Computed values

We ran rev-vdW-DF2 on BiSb₃STe₅ (#6) (uniaxial strain ε = +2.4% along [001]) (remark: doubtful: the gap is so narrow that the bands may be crossed or inverted) and found that its computed minimum direct energy gap is 0.107 eV. When M-type YTaO₄ (external pressure of 3 GPa) is calculated with DSH, the computed minimum direct energy gap is 7.006 eV. When YTaO4 (C2/c) at ambient pressure is measured, the band gap is 5.0 eV (transmittance). We ran HSEsol on hexagonal Mg₃BN₃ ((101̄0) in-plane biaxial strain of +1.6%) and found that its computed minimum direct energy gap is 2.449 eV. When Sn₂SeTe (#59) (with the lattice vectors of Pb₂SeTe) is calculated with HSE06 hybrid DFT, the computed minimum direct energy gap is 0.306 eV.